{"compound": "TiSn3S8", "space_group": "R-3m, no. 166", "method": "DFT (PBE)", "mean atomic volume [Å³/atom]": 23.5}
{"compound": "Au", "method": "DFT (PBE)", "mean atomic volume [Å³/atom]": 18.2, "measured": "volume 16.96 Å³/atom (diffraction)"}
{"compound": "CdAg2Ge", "space_group": "Fm-3m, no. 225", "method": "PW91", "mean atomic volume [Å³/atom]": 19.2}
{"compound": "ordered Hf0.5Ti0.5C", "space_group": "Cmmm, no. 65", "method": "optB86b-vdW", "mean atomic volume [Å³/atom]": 11.8}
{"compound": "Sr2GeTe3", "space_group": "P-3m1, no. 164", "method": "DFT (PBE)", "mean atomic volume [Å³/atom]": 34.4}
{"compound": "ScAlO3", "space_group": "R3c", "method": "DFT (PBEsol)", "mean atomic volume [Å³/atom]": 9.8, "measured": "ScAlO3 (Pnma): volume 9.30 Å³/atom (293 K, diffraction)"}
{"compound": "Sn4Ge2Se3Te3", "space_group": "P3m1", "method": "DFT (PBEsol)", "mean atomic volume [Å³/atom]": 27.0}
{"compound": "ordered Al0.5InGa0.5NAs", "space_group": "P2, no. 3", "system": "under uniaxial strain of -1.6% in the [010] direction", "method": "DFT (PBE)", "mean atomic volume [Å³/atom]": 19.1}
{"compound": "PdNiGe2", "space_group": "P2_1/m, no. 11", "system": "under biaxial strain of +1.5% in the (001) plane", "method": "SevenNet-l3i5 (machine-learned potential)", "mean atomic volume [Å³/atom]": 15.3}
{"compound": "TaCrN2", "space_group": "Imm2, no. 44", "method": "PW91", "mean atomic volume [Å³/atom]": 9.7}
{"compound": "ordered Sr0.5Ca0.5TiO3", "space_group": "Imm2, no. 44", "method": "DFT (PBEsol)", "mean atomic volume [Å³/atom]": 11.5}
{"compound": "CaCdMo2O8", "space_group": "I-4, no. 82", "method": "SevenNet-l3i5 (machine-learned potential)", "mean atomic volume [Å³/atom]": 13.3}
{"compound": "GeSi2N4", "space_group": "P21/m", "system": "+1.6% uniaxial strain along [010]", "method": "DFT (PBEsol)", "mean atomic volume [Å³/atom]": 11.2}
{"compound": "Pb3Hf2O7", "space_group": "I4/mmm, no. 139", "method": "DFT (PBEsol)", "mean atomic volume [Å³/atom]": 14.7}
{"compound": "CoNi3Al4", "space_group": "Im-3m", "system": "+1% biaxial strain in the (001) plane", "method": "SevenNet-0 (machine-learned potential)", "mean atomic volume [Å³/atom]": 12.0}
{"compound": "Ce3ZrO8", "space_group": "C2/m, no. 12", "system": "under 20 GPa pressure", "method": "DFT (PBEsol)", "mean atomic volume [Å³/atom]": 11.5}
{"compound": "alpha-Sn", "method": "DFT (LDA)", "mean atomic volume [Å³/atom]": 34.2, "measured": "volume 34.19 Å³/atom (diffraction)"}
{"compound": "body-centered cubic Na", "system": "under 2 GPa pressure", "method": "DFT (PBE)", "remark": "doubtful", "mean atomic volume [Å³/atom]": 31.1, "measured": "Na (Im-3m) at ambient pressure: volume 37.98 Å³/atom (78 K, diffraction)"}
{"compound": "Sr2ZnMoO6", "space_group": "Fm-3m, no. 225", "system": "under uniaxial strain of -1% in the [001] direction", "method": "CHGNet 0.3.0+D3(BJ) (machine-learned potential)", "mean atomic volume [Å³/atom]": 12.7, "measured": "unstrained Sr2ZnMoO6 (I4/m): volume 12.46 Å³/atom (diffraction)"}
{"compound": "SnMgO2", "space_group": "P21/m", "method": "SevenNet-l3i5+D3(BJ) (machine-learned potential)", "mean atomic volume [Å³/atom]": 16.1}
{"compound": "Ca6Bi3Br2Cl", "space_group": "P31m", "method": "DFT (PBEsol)", "mean atomic volume [Å³/atom]": 35.5}
{"compound": "RhIrO4", "space_group": "Cmmm, no. 65", "system": "under 8 GPa pressure", "method": "PET-OMAD-S (machine-learned potential)", "mean atomic volume [Å³/atom]": 10.1}
{"compound": "tetragonal SrHfO3", "space_group": "I4/mcm", "method": "DFT (r2SCAN)", "mean atomic volume [Å³/atom]": 13.7}
{"compound": "RuCoAl2", "space_group": "Fm-3m, no. 225", "method": "PW91", "mean atomic volume [Å³/atom]": 12.7}
{"compound": "ordered MoS1.5Se0.5", "space_group": "P-6m2, no. 187", "system": "ordered, space group P-6m2, 15% unlike pairs", "method": "GFN1-xTB (tight binding)", "remark": "doubtful: it relaxed to a cell whose proportions differ from the given one's by over 8%", "mean atomic volume [Å³/atom]": 18.4}
{"compound": "TbFe3Ni6P5", "space_group": "P6_3/mmc, no. 194", "method": "DFT (PBE)", "mean atomic volume [Å³/atom]": 12.7}
{"compound": "Pb3Sn2ZnTe6", "space_group": "P4mm", "method": "DFT (PBEsol)", "mean atomic volume [Å³/atom]": 31.1}
{"compound": "HfNbC2", "space_group": "P-6m2, no. 187", "method": "DFT (PBE)", "mean atomic volume [Å³/atom]": 12.4}
{"compound": "ordered InTe0.25Se0.5S0.25", "space_group": "Fmm2, no. 42", "system": "under biaxial strain of -2% in the (001) plane", "method": "PET-OMAD-S (machine-learned potential)", "mean atomic volume [Å³/atom]": 26.4}
{"compound": "GeSi2O6", "space_group": "C2", "method": "DFT (PBEsol)", "mean atomic volume [Å³/atom]": 13.1}
{"compound": "SiGe", "space_group": "P3m1", "method": "GFN1-xTB (tight binding)", "mean atomic volume [Å³/atom]": 23.1}
{"compound": "ordered MgSn0.5Ge0.5O3", "space_group": "R3, no. 146", "system": "under uniaxial strain of +2% in the [11-20] direction", "method": "DFT (PBE)", "mean atomic volume [Å³/atom]": 11.0}